| compound | symmetry | system | theory | remark | result | lab value |
|---|---|---|---|---|---|---|
| iridium platinum silicide (IrPtSi<sub>2</sub>) | P2<sub>1</sub>/m | (010) surface, t<sub>film</sub> = 7.1 Å | PW91 | - | average DOS within approximately ±0.2 eV of the Fermi level 0.456 states/eV per atom | - |
| strontium disilicide | P4<sub>1</sub>32 | - | LDA | doubtful: it includes the strain energy of another functional's geometry | E<sub>f</sub> -0.43 eV atom⁻¹ | SrSi2 (I41/amd): formation enthalpy -120.9 kJ/mol (298 K, Knudsen effusion mass spectrometry and weight loss) |
| ordered Sn<sub>0.2</sub>Si<sub>0.3</sub>Ge<sub>0.5</sub> | Cm | Sb at the Sn position (Sb<sub>Sn</sub>) (site 2 of 2), sublattice concentration 1/6 | AM05 | - | average DOS within approximately ±0.4 eV of the Fermi level 0.160 states/eV per atom | - |
| ScFeCl6 | R3 | - | LDA | - | incompressibility 22 GPa | - |
| (100) Pb<sub>3</sub>Si<sub>2</sub>C surface | I-4m2 | t<sub>film</sub> = 6.2 Å | PW91 | - | work function Φ 3.96 eV | - |
| Ge2InSbTe5 | P3m1 | neutral In vacancy, 36-atom cell | rVV10 | doubtful | average DOS within approximately ±0.4 eV of the Fermi level 0.374 states/eV per atom | - |
| intermetallic Ni<sub>2</sub>In<sub>3</sub> | P-3m1 | neutral In vacancy (V<sub>In</sub>) (6-fold site), supercell of 30 atoms, under indium-rich conditions | PET-OMAD-S (machine-learned potential) | - | ΔE<sub>f</sub> 1.98 eV | - |
| (110) intermetallic K<sub>2</sub>TlIn surface | F-43m | t<sub>film</sub> = 5.8 Å | PBEsol | - | ionisation energy 0.96 eV | - |
| ReSSe | R3m | - | LDA+SOC | - | average DOS within approximately ±0.2 eV of the Fermi level 0.689 states/eV per atom; average electron speed at the Fermi level 3.401 10⁵ m/s | - |
| indium gallium arsenide (In<sub>3</sub>Ga<sub>4</sub>As<sub>7</sub>) | Cm | neutral As vacancy (V<sub>As</sub>) (site 1 of 7), 42-atom cell, μ<sub>i</sub> = μ<sub>i</sub>(pure element) | MACE-MPA-0+D3(BJ) (machine-learned potential) | - | ΔE<sub>f</sub> 1.46 eV | - |
| cesium thallium lead bromide (CsTl<sub>3</sub>Pb<sub>4</sub>Br<sub>12</sub>) | Pm | - | AM05 | - | cell volume per atom 36.9 Å3/atom | - |
| diamond cubic Si | Fd-3m | (111) surface, 9.4 Å film, hydrogen-capped | PBEsol | - | surface energy γ relative to the bulk crystal and gas-phase H<sub>2</sub> 0.159 J m-2 | - |
| intermetallic AgCuSn | - | film with its surfaces parallel to the (001) planes, around 13 angstroms thick, outermost tin swapped out for antimony | PBEsol | - | average DOS within approximately ±0.2 eV of the Fermi level 0.371 states/eV per atom | - |
| C15 HfZn<sub>2</sub> | - | W at the Hf position (W<sub>Hf</sub>), sublattice concentration 1/8 | r²SCAN | - | cell parameter a 7.226 angstrom; average nearest-neighbor distance at the 16-coordinate dopant site 2.985 angstrom; change in average atomic volume -2.012 % | - |
| TaAs | I41md | (100) surface, 5.1 Å film | PET-OMat-S+D3(BJ) (machine-learned potential) | - | specific surface energy 2.90 J m-2 | - |
| lead cadmium telluride (PbCdTe<sub>2</sub>) | R3m | In at the Cd position (In<sub>Cd</sub>), sublattice concentration 1/7 | PBE+D3(BJ) | - | substitution energy 0.09 eV | - |
| alpha-quartz silicon(IV) oxide | P3<sub>1</sub>21 | - | PBE+D4 | - | computed largest energy gap near the Fermi level 6.759 eV; computed highest occupied to lowest unoccupied eigenvalue gap 6.759 eV | band gap 8.9 eV (hexagonal, direct) |
| (110) bcc radium surface | - | t<sub>film</sub> = 10.7 Å | r²SCAN | - | work function Φ 2.30 eV | - |
| X1-lanthanum monosilicate | - | - | RPBE | - | computed largest energy gap near the Fermi level 4.647 eV; computed highest occupied to lowest unoccupied eigenvalue gap 4.647 eV | optical gap 4.94 eV (undoped, indirect Tauc plot, diffuse reflectance) |
| CoCu | P-6m2 | (11-20) surface, 6.1 Å film | PET-OMat-S (machine-learned potential) | - | specific surface energy 1.97 J m-2 | - |
| (110) rocksalt calcium monotelluride surface | Fm-3m | t<sub>film</sub> = 8.9 Å | LAK | - | computed band gap 2.07 eV | bulk CaTe (Fm-3m): optical gap 4.1 eV |
| ordered ZnS<sub>0.5</sub>Se<sub>0.375</sub>Te<sub>0.125</sub> | Pm | - | PBE | - | average distance between Zn and its 4 nearest neighbours 2.448 angstrom | - |
| In2GaAs2Sb | Cm | - | PET-OMat-S+D3(BJ) (machine-learned potential) | - | frequency of the lowest Γ-point optical mode (negative values denote imaginary frequencies) 41.98 cm⁻¹ | - |
| (110) α-copper indium selenide surface | - | t<sub>film</sub> = 8.2 Å | PBEsol+D3(BJ) | - | electron affinity (EA) 4.39 eV | CuInSe2 (I-42d): electron affinity 4.58 eV |